Computed values

[GGA-PBEsol] Ni5Si in Cmmm: mean atomic volume = 10.4 A^3/atom
[r2SCAN meta-GGA] hexagonal FrLaO2 in P6_3/mmc: mean atomic volume = 21.9 A^3/atom
[HSE06 hybrid DFT] tetragonal RbK4AgO2Te in P4/mmm: mean atomic volume = 31.2 A^3/atom
[GGA-PBEsol] cubic Cs2PoBr6 in Fm-3m: mean atomic volume = 36.6 A^3/atom [experiment: volume 36.87 Å³/atom (diffraction)]
[PET-MAD-S 1.6+D3(BJ) (machine-learned potential)] CaAlPO in P63mc: mean atomic volume = 17.2 A^3/atom
[DFT-LDA] Rb3P in P63/mmc: mean atomic volume = 36.7 A^3/atom
[optB88-vdW] MgSe in P42/mnm: mean atomic volume = 28.1 A^3/atom
[MEAM (force field)] Pt2Mo-type VNi2 in Immm, +2% uniaxial strain along [001] (remark: doubtful: it relaxed to a cell whose proportions differ from the given one's by over 8%): mean atomic volume = 12.2 A^3/atom [experiment: unstrained VNi2 (Immm): volume 11.57 Å³/atom (diffraction)]
[Stillinger-Weber (force field)] monoclinic HgZn3Se2Te2 in Cm: mean atomic volume = 26.8 A^3/atom
[MS1] VF3 in Pm-3m: mean atomic volume = 14.5 A^3/atom [experiment: VF3 (R-3c): volume 12.95 Å³/atom (diffraction)]
[GGA-PBEsol] hexagonal La2Ni3Si in P-6m2: mean atomic volume = 19.1 A^3/atom
[GGA-PBEsol] hexagonal Al4SiC4 in P6_3mc, +1.5% isotropic strain within the (0001) plane: mean atomic volume = 11.5 A^3/atom [experiment: unstrained Al4SiC4 (P63mc): volume 11.20 Å³/atom (298 K, diffraction)]
[r2SCAN meta-GGA] monoclinic NaTlCdS2 in C2/m: mean atomic volume = 26.1 A^3/atom
[r2SCAN meta-GGA] monoclinic Zn7Sn3 in C2/m (remark: doubtful: it relaxed to a cell whose proportions differ from the given one's by over 8%): mean atomic volume = 19.4 A^3/atom
[SCAN+rVV10] Sn7Si in I-42m: mean atomic volume = 25.9 A^3/atom
[MS0] orthorhombic ordered Ba0.75Sr0.25O in Cmmm: mean atomic volume = 20.3 A^3/atom
[OFR2] B11 TiAg in P4/nmm: mean atomic volume = 16.8 A^3/atom [experiment: TiAg (P4/mmm): volume 17.17 Å³/atom (diffraction)]
[MS-PBEl] tetragonal YPtAuAg in I-4m2, uniaxial strain ε = -0.5% along [001]: mean atomic volume = 18.5 A^3/atom
[PET-OMAD-S (machine-learned potential)] trigonal Sr3Se2Te in P-3m1: mean atomic volume = 31.7 A^3/atom
[rVV10] monoclinic AgPCO in P2_1/m: mean atomic volume = 19.7 A^3/atom
[r2SCAN meta-GGA] orthorhombic Ca2Zn4Al3Ga in C222: mean atomic volume = 18.9 A^3/atom
[PET-OMat-S (machine-learned potential)] cubic ordered Sr0.25Ca0.75O in Pm-3m: mean atomic volume = 15.1 A^3/atom
[HSE06 hybrid DFT] rhombohedral BaSrInRh3O8 in R3m: mean atomic volume = 14.6 A^3/atom
[DFT-LDA] cubic ZrTaNb2 in Fm-3m: mean atomic volume = 18.0 A^3/atom
[GGA-PBEsol] trigonal BaCaAg2As2 in P-3m1: mean atomic volume = 23.9 A^3/atom
[HSE06 hybrid DFT] SrCaO4 in C2, +3% biaxial strain in the (001) plane: mean atomic volume = 14.5 A^3/atom
[SOGGA11] LiAg2SbS4 in I-4, -0.5% uniaxial strain along [110]: mean atomic volume = 25.7 A^3/atom
[PBEsol+D3(BJ)] tetragonal Ba2N in P4/nmm: mean atomic volume = 40.0 A^3/atom [experiment: Ba2N (R-3m): volume 35.03 Å³/atom (293 K, diffraction)]
[GGA-PBEsol] orthorhombic CsNO2 in Imm2: mean atomic volume = 24.8 A^3/atom
[GGA-PBEsol] triclinic MnCr2Se4 in P-1, -1% isotropic strain within the (001) plane: mean atomic volume = 18.3 A^3/atom
[r2SCAN+rVV10] SrPt2B2C in I4/mmm: mean atomic volume = 13.3 A^3/atom
[r2SCAN meta-GGA] orthorhombic Mg2PtAg in Cmmm: mean atomic volume = 16.5 A^3/atom